Simulation summary

* Hf2NbAs [P4/mmm]: DFT-PBEsol Debye temperature (elastic) 318.5 K
* rhombohedral CdZnSSe [R3m, #160]: WC calculated energy band gap 0.48 eV; vs measured: Cd0.5Zn0.5S0.5Se0.5 (wurtzite, P63mc): band gap = 2.43 eV (film, 300 K, optical transmission)
* tetragonal Au<sub>3</sub>AgNi<sub>2</sub> [P4/mmm, #123]: DFT (r2SCAN) D(E) averaged from about 0.2 eV below to about 0.2 eV above E<sub>F</sub> 0.876 states/eV per atom, spin polarisation near the Fermi level -66.74 %, highest spin moment of any atom 0.462 Bohr magnetons
* LaLu3O6 [Pmn21], -1% biaxial strain in the (100) plane: DFT-PBEsol E<sub>strain</sub> 2.201 meV atom⁻¹, mean in-plane stress (negative in compression) -2.789 GPa